tetragonal LaNi2Ge2 (I4/mmm), -0.5% uniaxial strain along [001] | PET-OMat-S (machine-learned potential) (remark: without LO-TO splitting) | highest-frequency Γ mode without LO–TO splitting: 233 cm-1
orthorhombic Ti3ZrO8 (Pmm2), on the lattice of Hf3ZrO8 | r2SCAN+rVV10 (remark: doubtful) | electron band mass: 1.03 m_e
monoclinic TiRuV4W2O20 (Pm), +1.2% uniaxial strain along [001] | PBE | cell volume per atom: 16.0 Å³ per atom
fcc silver | LAK | cell volume per atom: 19.4 Å³ per atom [experimental value: volume = 17.05 Å³/atom (293 K, diffraction)]
Ti3V2Si3 (P63/mcm), -2% biaxial strain in the (10-10) plane | PET-OMAD-S (machine-learned potential) | strain energy per atom: 10.99 meV/atom | mean in-plane normal stress in the tension-positive convention: -6.443 GPa
monoclinic Al2NAs (Cm) | r²SCAN | mass per unit volume: 3.772 g/cm^3 | mean nearest-neighbour (NN) spacing: 2.076 angstrom | lattice parameter along the a axis: 13.21 angstrom | b lattice parameter: 3.534 angstrom | c-axis length: 8.386 angstrom | conventional unit-cell parameter β: 105.4 degrees
orthorhombic SnO (tin monoxide) (Cmc21) | LDA | cell volume per atom: 16.9 Å³ per atom [experimental value: volume = 19.88 Å³/atom (diffraction)]
orthorhombic In3Pb (Cmmm) | r²SCAN (remark: without LO-TO splitting) | highest-frequency Γ mode without LO–TO splitting: 100 cm-1